[DFT-r2SCAN] Ag3BiS3 [R3c, rhombohedral]: average electron effective mass = 0.48 m0
[DFT-r2SCAN] Ca2GaAl [Cmcm]: number of 4s electrons per gallium atom in filled states = 1.4, barycentre of the filled part of the Ga 4s band referenced to the Fermi energy = -6.07 eV, number of 4p electrons per gallium atom in filled states = 3.2, barycentre of the filled part of the Ga 4p band referenced to the Fermi energy = -1.86 eV, number of 3p electrons per aluminum atom in filled states = 2.7, barycentre of the filled part of the Al 3p band referenced to the Fermi energy = -2.56 eV
[r²SCAN+rVV10] K4LaY3Te8 [R-3m]: mean Bader effective charge QB of K = 0.79 e, mean Bader effective charge QB of La = 1.75 e, mean Bader effective charge QB of Y = 1.89 e, mean Bader effective charge QB of Te = -1.32 e
[DFT-r2SCAN] MgP2 [P2_1/c, monoclinic]: elastic constant C46 = 3.9 GPa
[DFT-r2SCAN] Zr3Pd4Bi2Sb2 [I-42m, tetragonal]: number of 4d electrons per zirconium atom in filled states = 2.9, centre of gravity of the occupied Zr 4d states with respect to the top of the valence band = -2.43 eV, number of 4d electrons per palladium atom in filled states = 9.2, centre of gravity of the occupied Pd 4d states with respect to the top of the valence band = -3.86 eV, number of 6s electrons per bismuth atom in filled states = 1.7, centre of gravity of the occupied Bi 6s states with respect to the top of the valence band = -11.19 eV
[DFT-HSE06] Li2NbI6 [R-3, rhombohedral]: calculated minimum direct energy gap = 1.10 eV
[DFT-r2SCAN] Ca2Pd3InGe4 [P-4m2, tetragonal]: number of 4s electrons per germanium atom in filled states = 1.5, barycentre of the filled part of the Ge 4s band referenced to the Fermi energy = -8.62 eV, number of 4p electrons per germanium atom in filled states = 3.1, barycentre of the filled part of the Ge 4p band referenced to the Fermi energy = -3.09 eV
[r²SCAN+rVV10] Y2CuSb4 [P-4m2] (remark: metallic, and in good metals electrons carry most of the heat): bulk/shear modulus ratio = 1.94, longitudinal sound velocity = 4.27 km/s, vt = 2.36 km/s, average elastic wave velocity vm = 2.63 km/s, Debye characteristic temperature = 268 K, minimum lattice thermal conductivity κ_min = 0.59 W/(m·K)
[r²SCAN+U] MgFe2O4 [Imma, orthorhombic]: linear pressure coefficient of Eg = -8.0 meV/GPa, calculated change in band gap per unit volumetric strain = 1.46 eV, calculated volume deformation potential of the minimum direct band gap = 0.84 eV, volume dependence of the magnetic moment, ∂ln m/∂ln V = 0.12, K = 184 GPa; vs expt.: MgFe2O4 (spinel, Fd-3m): bulk modulus 170.5 GPa (300 K, powder XRD equation of state)
[DFT-r2SCAN] Tl2GeF4 [Fmm2, orthorhombic]: V/N = 22.7 A^3/atom
[r²SCAN + spin-orbit coupling] Y2Ni4RuGe3 [P-4m2, tetragonal]: anisotropy constant K = -0.23 MJ/m³, magnetocrystalline anisotropy (MCA) = -0.23 meV per magnetic atom, total spin magnetisation (μ₀M_spin) = 0.14 T
[DFT-r2SCAN] TiNb2B2 [P4/mbm, tetragonal]: D(EF) = 0.64 per eV per atom